crystal & space group & case & experiment & theory & remark & result \\
\hline
Zr2Si2SeS & P4mm, #99 & - & - & HSE06 & doubtful: it includes the strain energy of another functional's geometry & mixing energy relative to ZrSiS and ZrSiSe in the P4/nmm structure 10.10 meV atom⁻¹ \\
Cu2AgMg & I-4m2, #119 & - & - & r²SCAN & - & formation energy -0.01 eV per atom \\
NiCoLaB2 & I-4m2, #119 & - & - & AM05 & - & theoretical VBM–CBM gap 0.00 eV \\
VLiO3 & Cm, #8 & - & VLiO3 (C2/c): band gap = 3.1 eV (powder, 295 K, diffuse reflectance) & B3PW91 & - & theoretical lowest direct bandgap 4.777 eV \\
GaAuZr6 & Pm-3, #200 & - & - & r²SCAN & - & formation energy -0.38 eV per atom \\
Sr5Sb2OTe & P4/mmm, #123 & on the lattice of Ba5Sb2OTe & - & HSE06 & - & softest optical mode frequency at q = 0 (negative if unstable) -66.48 cm-1 \\
SnAl3Ta2 & Fmmm, #69 & - & - & PBEsol & - & atomic volume 21.4 Å³ per atom \\
Ti3Zn2Al & Cmmm & - & - & HSE06 & without LO-TO splitting & highest optical phonon frequency at Γ 322 cm-1 \\
AlRhF6 & R-3 & - & - & PBEsol & - & compression modulus 49 GPa \\
ZnAg2GeTe4 & I-4, #82 & - & - & LDA & - & formation energy -0.11 eV per atom \\
NbZr3 & Pmm2 & on the lattice of HfZr3 & - & PBEsol+DMFT & - & largest long-lived d-shell local moment in the paramagnetic state 0.253 μB; largest unscreened (instantaneous) d-shell local moment 1.813 μB; effective mass enhancement 1.062 \\
Mg2PbSiP4 & I-4 & - & - & HSE06 & - & softest optical mode frequency at q = 0 (negative if unstable) 92.55 cm-1 \\
Cu2BeBrCl3 & Cm, #8 & -0.8% biaxial strain in the (010) plane & - & PET-OMat-S (machine-learned potential) & - & atomic volume 21.5 Å³ per atom \\
AlGa3N2P2 & Cmm2, #35 & - & - & PET-OMAD-S (machine-learned potential) & - & compression modulus 117 GPa \\
BaThRbCsS4 & P2/m, #10 & - & - & HSE06 & without LO-TO splitting & highest optical phonon frequency at Γ 284 cm-1 \\
Li3ClI2 & Imm2, #44 & - & - & PBEsol & - & isotropic aggregate VS 1.373 km/s; θD^el 152.5 K \\